crystal; space group; observed; method; result
bromine trifluoride; Cmc2_1, No. 36; a = 5.315, b = 7.305, c = 6.624 Å (diffraction, on the paper's own axes); rVV10; "a 5.365 Å; b 7.680 Å; unit-cell parameter c 6.129 Å; volumetric mass density 3.601 g/cm^3; average nearest-neighbor distance ⟨d_NN⟩ 1.893 Å"
CaGa6; P4/mmm; -; r2SCAN; volume per atom 19.8 A^3/atom